Simulation summary

rosiaite-type SrSb$_2$O$_6$ / mBJ / computed lowest direct bandgap: 4.993 eV
strontium zirconium titanium oxide Sr$_2$ZrTiO$_6$ (space group P4/mmm) / GW (G0W0 from r2SCAN) / computed lowest direct bandgap: 3.997 eV / median energy of optical excitations: 9.375 eV
silver hafnium selenide Ag$_2$HfSe$_3$ (space group C2/m) / HSE06 / computed lowest direct bandgap: 1.728 eV
Rb$_4$KNaLi$_2$Te$_4$ (space group I-42m) / TPSSh / computed lowest direct bandgap: 2.899 eV
cadmium telluride CdTe (space group P4$_2$/mnm), shear strain of +3.38% between the [001] and [110] directions / r²SCAN / computed lowest direct bandgap: 1.238 eV; vs observed: unstrained CdTe (F-43m): band gap 1.44 eV (298 K)
Ge$_2$H$_8$N$_2$ (space group P2$_1$/c) / HSE06+D3 / computed lowest direct bandgap: 4.176 eV
KIBr$_6$ (space group P-1) / HSE06 / computed lowest direct bandgap: 2.865 eV
Cd$_2$Zn$_3$S$_4$Te (space group R3m) / HSE06 / computed lowest direct bandgap: 0.475 eV / median energy of optical excitations: 6.208 eV
CuInTe2 (space group Pmn21), +1.5% biaxial strain in the (001) plane / HSE06 / computed lowest direct bandgap: 0.429 eV / strain energy: 2.284 meV per atom / ⟨σ$_∥$⟩ (tension positive): 0.799 GPa; vs observed: unstrained CuInTe2 (chalcopyrite, I-42d): band gap 0.95 eV (298 K)
scandium indium sulfide ScInS$_2$ (space group R3m) / HSE06 / computed lowest direct bandgap: 2.216 eV
CdAlSbS (space group R3m) / HSE06 / computed lowest direct bandgap: 1.030 eV
C$_{14}$H$_{16}$N$_2$O$_6$ (space group P-1), at p = 8 GPa / rVV10 (remark: doubtful: the cell isn't fully relaxed) / computed lowest direct bandgap: 1.647 eV
Mg$_2$Al$_2$Se$_3$Te$_2$ (space group P-3m1) / MGGAC / computed lowest direct bandgap: 3.151 eV
RbBrF2 (space group R-3m), on the lattice of CsBrF2 / MGGAC / computed lowest direct bandgap: 4.308 eV
hexagonal Li$_3$Sb (space group P6$_3$/mmc), +3.6% biaxial strain parallel to (0001), zero out-of-plane strain / GW (G0W0 from PBEsol) / computed lowest direct bandgap: 2.493 eV; vs observed: Li3Sb (Fm-3m): smallest direct gap 3.1 eV (film, optical)
zirconium tin selenide ZrSn$_3$Se$_8$ (space group P-3m1), shear strain of +1.12% between the [11-20] and [0001] directions / HSE06+D3 / computed lowest direct bandgap: 1.010 eV / strain energy: 0.083 meV per atom / shear stress: 0.068 GPa
Pb3Sn3S4Se2 (space group P3m1), -3% uniaxial strain along [11-20] / HSE06 (remark: doubtful: the cells may differ in a second way, such as a distortion that only some of them made, so their differences needn't come from the stated change) / computed lowest direct bandgap: 0.373 eV / strain energy: 2.749 meV per atom
RbSbF$_4$ (space group C2) / DSH / computed lowest direct bandgap: 8.094 eV
calcium titanium oxide Ca$_2$TiO$_4$ (space group I4/mmm) / HSE06 / computed lowest direct bandgap: 3.745 eV / median energy of optical excitations: 8.783 eV
BNH2 (space group P43212), at 0.5 GPa / HSE06+D3(BJ) / computed lowest direct bandgap: 6.679 eV / harmonic average of the effective mass of holes over crystal directions: 4.701 m₀
Sn$_2$S$_3$Se (space group P3m1), +3% biaxial strain parallel to (0001), zero out-of-plane strain / HSE06@PBE / computed lowest direct bandgap: 1.837 eV
BeCdGeO4 (space group I-4) / HSE06 / computed lowest direct bandgap: 4.456 eV / harmonic average of the effective mass of holes over crystal directions: 1.735 m₀ / Voigt–Reuss–Hill shear modulus: 51.60 GPa / E$_{VRH}$: 133.7 GPa / C$_{11}$: 198.6 GPa / C$_{12}$: 98.77 GPa
Zn$_3$Pb$_2$S$_4$Se (space group I-4m2) / r2SCAN-L / computed lowest direct bandgap: 1.103 eV
Cd$_5$Be$_3$S$_7$Te (space group Cm), uniaxial strain ε = -1% along [010] / r2SCAN0 / computed lowest direct bandgap: 3.255 eV
SnSi$_5$C$_6$ (space group R3), uniaxial strain ε = -1% along [0001] / r²SCAN / computed lowest direct bandgap: 3.110 eV
B$_5$P$_2$BiSb$_2$ (space group R3m) / HSE06 / computed lowest direct bandgap: 0.887 eV
Ga$_6$AlInAs$_7$Sb (space group Cm), ε = -1.5% along [001], all other strain components zero / HSE06 / computed lowest direct bandgap: 1.172 eV
indium tungsten nitride InWN$_3$ (space group Pmc2$_1$), +3% biaxial strain parallel to (001), zero out-of-plane strain / r2SCANh / computed lowest direct bandgap: 1.891 eV / median energy of optical excitations: 4.596 eV
HfOSe (space group P4/nmm), -0.75% biaxial strain in the (110) plane / GLLB-SC / computed lowest direct bandgap: 1.622 eV
Na2AlGaSSe3 (space group P1), on the lattice of Cu2AlGaSSe3 / HSE06 / computed lowest direct bandgap: 3.577 eV
magnesium mercury zinc telluride MgHg$_2$Zn$_3$Te$_6$ (space group Pmm2), at p = 3 GPa / r²SCAN / computed lowest direct bandgap: 1.127 eV
Cu$_4$ScInAl$_2$S$_4$Se$_4$ (space group C2) / OFR2 / computed lowest direct bandgap: 1.001 eV